Measurements on PdTe2 (P-3m1) find a volume of 23.90 Å³/atom (113 K, diffraction). With r2SCAN+rVV10, we obtain for trigonal PdTe2 (palladium ditelluride) (P-3m1) a volume of 24.6 Å³/atom. Calculations on 2H-GeSi with PBE yield a volume of 22.1 Å³/atom. Calculations on orthorhombic HfS6Zr2 (Immm) with LDA yield a volume of 19.3 Å³/atom. With SevenNet-l3i5 (machine-learned potential), we obtain for monoclinic CdMg3O8Zn4 (Pm) (uniaxial [001] strain of -1%) a volume of 12.8 Å³/atom. In experiments on unstrained Fe2TiO5 (Cmcm), the volume is 11.32 Å³/atom (diffraction). Calculations on orthorhombic Fe2TiO5 (ferric titanate) (Cmcm) (under biaxial strain of -1.5% in the (100) plane) with CHGNet 0.3.0 (machine-learned potential) yield a volume of 11.6 Å³/atom. With PET-OMAD-S+D3(BJ) (machine-learned potential), we obtain for hexagonal GaInTe2 (P-6m2) a volume of 30.2 Å³/atom. Calculations on TiTaRu2 (P4/mmm) with PBEsol yield a volume of 14.8 Å³/atom. With PBEsol, we obtain for hexagonal PZr2 (P-62m) a volume of 18.1 Å³/atom. In the lab, Cu2NiSn (Fm-3m) shows a volume of 13.26 Å³/atom (diffraction). Calculations on orthorhombic Cu2NiSn (Amm2) with PBEsol yield a volume of 13.3 Å³/atom. Calculations on cubic HfMo4Zr (F-43m) with PBEsol yield a volume of 17.7 Å³/atom. With MACE-MPA-0 (machine-learned potential), we obtain for tetragonal Al6CuPt2 (I4/mmm) a volume of 17.0 Å³/atom. Measurements on IrNb (P4/mmm) find a volume of 15.66 Å³/atom (diffraction). With PET-OMat-S (machine-learned potential), we obtain for tetragonal IrNb (P4/mmm) a volume of 16.2 Å³/atom. Calculations on monoclinic C4MoTi2Zr (C2/m) (under biaxial strain of +1.5% in the (001) plane) with PET-OMat-S (machine-learned potential) yield a volume of 11.1 Å³/atom. With AM05, we obtain for tetragonal GaGeLa (I4_1md) a volume of 22.5 Å³/atom. Calculations on cubic In2LiRh (Fm-3m) with PET-MAD-S 1.6 (machine-learned potential) yield a volume of 16.8 Å³/atom. Calculations on tetragonal CdHgTe2 (P-4m2) (under biaxial strain of +2% in the (100) plane) with SevenNet-0+D3(BJ) (machine-learned potential) yield a volume of 35.5 Å³/atom.